Calculated properties

revPBE predicts that α-lithium iron phosphate (+1.6% biaxial strain in the (100) plane) (remark: not the ground state) has a largest atomic spin magnetic moment of 3.657 μB. Experiment gives unstrained LiFePO4 (olivine, Pnma) an ordered moment of 3.93 μB (single crystal, for Fe, 10 K, single-crystal neutron diffraction).

PET-MAD-S 1.6+D3(BJ) (machine-learned potential) gives rhombohedral CdZnAsBr [R3m] a formation enthalpy of -0.4 eV/atom.

rVV10 gives PbSrTi2O6 [P4mm] (+3% uniaxial strain along [110], other dimensions held) a calculated Eg (direct) of 2.131 eV.

AM05 gives Mn2Fe2PdNi3 [Pmmm] (-0.75% uniaxial strain along [010]) a magnetization M of 1.8 μ_B/atom.

revTPSS gives tetragonal ordered HgSe0.5Te0.5 [P-4m2] (-4.5% uniaxial strain along [001]) a mean atomic volume of 32 Å³ per atom.

vdW-DF-cx gives HfPN3 [Amm2] (remark: without LO-TO splitting) a highest optical phonon frequency at Γ of 1088 1/cm.

GFN1-xTB (tight binding) predicts that 2H-Si0.5Ge0.5 (-1.6% biaxial strain in the (0001) plane) has a lowest q = 0 optical phonon frequency ν_opt (minus sign if imaginary) of 60.76 1/cm.

PET-OMat-S (machine-learned potential) predicts that tetragonal Ce2BiO2 [I4/mmm] (-3% biaxial strain in the (100) plane) has a total energy per atom referenced to zero strain of 15.53 meV atom⁻¹ and an average in-plane stress (tensile positive) of -4.320 GPa.

GGA-PBEsol gives trigonal B2AsSb [P3m1] (-1.6% biaxial strain in the (0001) plane) a calculated Eg (direct) of 1.357 eV.

HSE gives WVSe4 [Cmmm] a calculated bandgap energy of 0.0 eV.

GGA-PBEsol gives Pb2NbSnO6 [P4/mmm] a density ρ of 8.857 g/cm^3, an average nearest-neighbor distance of 2.182 angstrom, a unit-cell parameter a of 4.077 angstrom, a cell length c of 8.144 angstrom and an avg. NN distance at the Nb site (6 neighbors) of 2.016 angstrom.

LDA+U predicts that AuCu3-type ScIn3 (remark: doubtful) has an electronic density of states near the Fermi level (within about 0.2 eV) of 0.506 states/eV per atom and a mean carrier speed at the Fermi energy of 5.719 10⁵ m/s.

GGA-PBEsol predicts that NbWAl10 [R-3] has a calculated bandgap energy of 0.0 eV.

optB86b-vdW gives Al3N2P [P3m1] an electronic density of states near the Fermi level (within about 0.4 eV) of 0.073 states/eV per atom.

PET-OMat-S (machine-learned potential) gives orthorhombic ordered Sn0.5Ge0.25Si0.25 [Pmm2] (+1% biaxial strain in the (001) plane) a mean atomic volume of 29 Å³ per atom.

GGA-PBEsol predicts that InAl2Sb3 [P3m1] has a directional harmonic mean hole mass ⟨1/mh*⟩⁻¹ of 0.142 m_0.

GGA-PBE predicts that Cu2InAlO4 [P-3m1] has a mean atomic volume of 12 Å³ per atom.

GGA-PBE predicts that trigonal ordered Cd0.25Zn0.75S [P3m1] (on the lattice of MgZn3S4) has a calculated Eg (direct) of 1.743 eV. In experiments on Cd0.25Zn0.75S (alloy, P63mc), the band gap is 3.2 eV (film, optical absorption).

DFT-LDA predicts that a freestanding sheet of TiPS4 (on the lattice of CrPS4) has a vacuum work function of 5.0 eV.

GGA-PBEsol gives orthorhombic hafnium oxide [Pbcn] a density ρ of 9.691 g/cm^3, an average nearest-neighbor distance of 2.028 angstrom, a unit-cell parameter a of 4.882 angstrom, a b-axis length of 5.697 angstrom, a cell length c of 5.188 angstrom and an avg. NN distance at the Hf site (6 neighbors) of 2.081 angstrom. Experimentally, HfO2 (tetragonal, P42/nmc) has a density of 10 g/cm³ (high-temperature form).

LAK gives hexagonal Au2In [P6_3/mmc] an electronic density of states near the Fermi level (within about 0.2 eV) of 0.242 states/eV per atom.

MACE-MPA-0+D3(BJ) (machine-learned potential) gives rhombohedral ordered AlAs0.5P0.5 [R3m] a lowest q = 0 optical phonon frequency ν_opt (minus sign if imaginary) of 91.25 1/cm.

GFN1-xTB (tight binding) predicts that WSeS [P-6m2] (+1.2% biaxial strain in the (0001) plane) has a CBM effective mass of 0.92 m_0.

AM05 gives Ruddlesden–Popper KLaTiO4 a formation enthalpy of -3.1 eV/atom.